* BaVZnF6 [P312]: MACE-MPA-0+D3(BJ) (machine-learned potential) volume 16.2 Å³ per atom
* InGaS2Te [Cc]: r2SCAN+D3(BJ) volume 27.9 Å³ per atom
* Ta2MnVPt4 [Cmmm]: PET-OMat-S (machine-learned potential) volume 15.2 Å³ per atom
* FrCs2I3Br6 [C2/m]: DFT-PBEsol volume 38.8 Å³ per atom
* LaAg3Zn [Cm]: BEEF-vdW volume 22.4 Å³ per atom
* Sc3HfZr2Ru6 [Immm]: hybrid DFT (HSE06) volume 16.5 Å³ per atom
* MgVGe [P4/nmm]: r2SCAN+D3(BJ)-ATM volume 16.4 Å³ per atom
* InBNP [P3m1], P = 5 GPa: DFT-PBEsol volume 13.2 Å³ per atom
* Cd3Sn2Te5 [C2/m]: PET-OMAD-S (machine-learned potential) volume 28.3 Å³ per atom
* BaSrHgSb2 [Cmc2_1]: HISS volume 35.3 Å³ per atom
* NaGaSi [P63/mmc]: DFT-PBEsol volume 22.3 Å³ per atom
* Ca2VNi2 [C2/m]: PET-OMat-S (machine-learned potential) volume 19.8 Å³ per atom
* Sc2InAlN4 [Pm], +1% uniaxial strain along [010]: DFT (r2SCAN) volume 13.5 Å³ per atom
* LiMgH3 [R3c]: hybrid DFT (HSE06) volume 9.3 Å³ per atom
* zincblende cadmium(II) sulfide: CHGNet 0.3.0 (machine-learned potential) volume 26.2 Å³ per atom [experiment: volume 24.81 Å³/atom (diffraction)]
* ScInAl2O6 [P-3m1]: mBEEF volume 10.7 Å³ per atom
* MgNbI4 [R-3m]: r2SCAN+D3(BJ) volume 31.6 Å³ per atom
* Cd2Zn3S2Te3 [R3m]: Stillinger-Weber (force field) volume 26.7 Å³ per atom
* SrCoAl6 [P4/mmm]: PET-OMat-S (machine-learned potential) volume 19.2 Å³ per atom
* B2AsP [P-4m2], (2,2) superlattice: CHGNet 0.3.0 (machine-learned potential) volume 12.7 Å³ per atom
* Mg2NiAg3 [R-3m]: DFT (r2SCAN) volume 17.6 Å³ per atom
* K3ZnF6 [P-1], -3% (001) biaxial strain: hybrid DFT (HSE06) volume 16.3 Å³ per atom
* stannite-type Cu2CdSiTe4: DFT (LDA) volume 27.0 Å³ per atom
* MoRh [P4/mmm]: DFT (r2SCAN) volume 14.5 Å³ per atom